First-principles data

We ran DFT (PBEsol) on trigonal MnN$_2$Se$_2$ (space group P-3m1, #164) (-1.5% equibiaxial strain in (0001)) and found that its density of electronic states g(E) within roughly 0.2 eV on either side of the Fermi level is 0.252 states/eV per atom, its spin polarisation in the vicinity of the Fermi level is -46.66 % and its max. atomic spin moment m$_s$ is 2.888 Bohr magnetons.
We ran DFT (PBEsol) on cubic ZrWMn$_4$ (space group F-43m, #216) and found that its formation energy from the elements is -0.1 eV atom⁻¹.
When CaLuCuS3 (space group Cmcm) is calculated with RS-DDH, the theoretical energy band gap is 2.3 eV.
We ran DFT-LDA on TiNiGe half-Heusler and found that its harmonic average of the effective mass of holes over crystal directions is 0.884 mₑ, its Voigt–Reuss–Hill shear modulus is 96.27 GPa, its Hill-averaged Young's modulus is 244.2 GPa, its elastic constant C$_{11}$ is 288.0 GPa and its elastic constant C$_{12}$ is 119.3 GPa.
When monoclinic Ca$_3$Mn$_2$N$_4$ (space group C2/m, #12) (ferromagnetic order) is calculated with WC, the density of electronic states g(E) within roughly 0.4 eV on either side of the Fermi level is 0.512 states/eV per atom, the spin polarisation in the vicinity of the Fermi level is 0.65 % and the max. atomic spin moment m$_s$ is 0.509 Bohr magnetons.
When hexagonal Zr$_3$PdNiCuAl$_3$ (space group P-6, #174) (+0.75% equibiaxial strain in (11-20)) is calculated with r2SCAN meta-GGA, the unit cell dimension a is 6.679 Å, the cell parameter along the c axis is 3.942 Å, the calculated density is 6.406 g/cm^3, the average nearest-neighbor distance is 2.600 Å, the shortest Zr–neighbor distance in the first coordination shell is 2.694 Å and the longest Zr–X distance (X = first-shell neighbor) is 3.114 Å.
We ran PBEsol+D3 on monoclinic In$_2$S$_3$ (space group Cc, #9) (-4.5% strain applied along the [010] axis) and found that its theoretical E$_g$^dir is 1.748 eV. Measurements on unstrained In2S3 (β, I41/amd) find a smallest direct gap of 2.03 eV (300 K, optical).
When rhombohedral Ge$_3$Sc$_2$Se$_3$Te$_3$ (space group R3m, #160) (at a pressure of 4 GPa) is calculated with TM, the density of electronic states g(E) within roughly 0.4 eV on either side of the Fermi level is 0.236 states/eV per atom.
We ran MACE-MPA-0 (machine-learned potential) on monoclinic La$_2$CuP$_2$O (space group C2/m, #12) (remark: without LO-TO splitting) and found that its highest optical phonon frequency at Γ is 401 cm-1.
We ran PET-OMat-S (machine-learned potential) on monoclinic Mg$_2$HgZnS$_4$ (space group Cm, #8) (-3% equibiaxial strain in (010)) and found that its strain energy per atom is 12.32 meV/atom and its average of the two in-plane principal stresses (tension taken as positive) is -2.788 GPa.
We ran r2SCAN meta-GGA on tetragonal K$_4$Cd$_4$As$_2$BiSb (space group I4mm, #107) and found that its formation energy from the elements is -0.5 eV atom⁻¹.
When triclinic C$_4$Cl$_4$S$_3$ (space group P-1, #2) is calculated with CAM-B3LYP, the theoretical energy band gap is 6.1 eV.
We ran DFT (PBEsol) on LaScAl2O6 (space group Imm2) and found that its formation energy from the elements is -3.3 eV atom⁻¹.
We ran r²SCAN+D3(BJ) on monoclinic SiH$_4$ (space group C2/c, #15) (remark: doubtful: two programs disagree under rev-vdW-DF2) and found that its volume is 12 Å3/atom.
When hexagonal Ti$_4$InAs$_3$ (space group P6$_3$/mmc, #194) is calculated with r2SCAN meta-GGA, the theoretical energy band gap is 0.0 eV.
When hexagonal BP (space group P6$_3$/mmc, #194) is calculated with rev-vdW-DF2, the volume is 17 Å3/atom. In experiments on BP (F-43m), the volume is 11.68 Å³/atom (diffraction).
When monoclinic In$_3$GaTeS$_3$ (space group Pm, #6) (-0.5% equibiaxial strain in (001)) is calculated with r2SCAN meta-GGA, the unit cell dimension a is 4.858 Å, the b-axis lattice constant is 3.982 Å, the cell parameter along the c axis is 10.71 Å, the calculated density is 5.115 g/cm^3, the average nearest-neighbor distance is 2.515 Å and the shortest Ga–neighbor distance in the first coordination shell is 2.328 Å.
We ran LAK on Ni6SiGe (space group P4/mmm) (-2% uniaxial strain along [100]) and found that its theoretical energy band gap is 0.0 eV.
When monoclinic C$_{22}$F$_{14}$ (space group P2$_1$/c, #14) (-3% equibiaxial strain in (010)) is calculated with r²SCAN+rVV10, the harmonic average of the effective mass of holes over crystal directions is 2.342 mₑ.
When tetragonal La$_5$Ag$_4$Zn (space group P4/mmm, #123) is calculated with OFR2 (remark: doubtful: it includes the strain energy of another functional's geometry), the formation energy from the elements is -0.3 eV atom⁻¹.
When hexagonal BaAl$_2$Ga$_2$O$_7$ (space group P6$_3$/m, #176) (at a pressure of 4.5 GPa) is calculated with HSEsol, the volume is 12 Å3/atom.
We ran DFT-LDA on monoclinic C$_7$Br$_5$N (space group Pc, #7) and found that its theoretical E$_g$^dir is 2.854 eV.
When tetragonal CO$_2$ (space group P4$_2$/mnm, #136) is calculated with DFT (PBEsol), the relative energy vs. the Cc polymorph is 955.8 meV/atom.
We ran r²SCAN50 on rhombohedral Rb$_2$KAg$_3$Bi$_2$ (space group R-3m, #166) and found that its theoretical energy band gap is 3.4 eV.
When tetragonal YScGa$_6$ (space group P4/mmm, #123) is calculated with WC, the density of electronic states g(E) within roughly 0.2 eV on either side of the Fermi level is 0.396 states/eV per atom.
When orthorhombic MnPd$_2$ (space group Cmcm, #63) is calculated with DFT (PBEsol) (remark: not the ground state), the longitudinal sound speed in the polycrystalline material is 4.645 km/s, the aggregate shear-wave velocity V$_S$ is 2.031 km/s and the elastic Debye temperature θ$_D$ is 280.4 K.
When quartz (SiO$_2$) (space group P3$_2$21, #154) is calculated with DFT (PBEsol), the volume is 13 Å3/atom. Experiment gives it a volume of 12.55 Å³/atom (diffraction).
When tetragonal Fr$_2$NaLiS$_2$ (space group P-4m2, #115) is calculated with DFT (PBEsol), the effective mass of electrons is 0.23 mₑ.
We ran TASK on rhombohedral Ta$_2$PtAl$_3$ (space group R-3m, #166) and found that its density of electronic states g(E) within roughly 0.2 eV on either side of the Fermi level is 0.353 states/eV per atom.
We ran HSE06+D3 on triclinic C$_2$H$_7$N$_3$O$_2$ (space group P-1, #2) (under biaxial strain of +2.4% in the (010) plane, other dimensions fixed) and found that its theoretical energy band gap is 5.3 eV.
We ran DFT-LDA on cubic Rb$_2$HgF$_6$ (space group Fm-3m, #225) (remark: doubtful: the average over energy may be far from the value at the Fermi level itself, and can even change the other way) and found that its density of electronic states g(E) within roughly 0.2 eV on either side of the Fermi level is 0.947 states/eV per atom.
When orthorhombic ZrPdSi (space group Pnma, #62) (+1.5% equibiaxial strain in (001)) is calculated with HISS, the strain energy per atom is 7.910 meV/atom and the average of the two in-plane principal stresses (tension taken as positive) is 5.021 GPa.